In experiments on bulk Ge2SSe (alloy, Pnma), the band gap is 1.28 eV (optical absorption).
Task: estimate the LAK result for an isolated sheet of Ge2SSe [Pmc21] (2 layers thick).
Answer: calculated band gap 1.59 eV

Task: estimate the PBE+D3(BJ) result for the neutral Mo(i) defect in MoWS4 [P-6m2] (24-atom supercell) (remark: doubtful: the moment doesn't fit the electron count, so bands are partly filled on this k-mesh).
Answer: net spin moment of the cell 0.520 μB and largest spin moment on one atom 0.188 μB

Q: What does PBEsol give for NiCoSi4(1 0 0) surface [P4/nmm] (7.5-Å-thick slab)?
A: The density of states within about 0.2 eV of the Fermi level is 0.409 states/eV per atom.

Q: What does PBE give for Cd4Se3S [P-43m]?
A: The volume is 28.9 Å³/atom.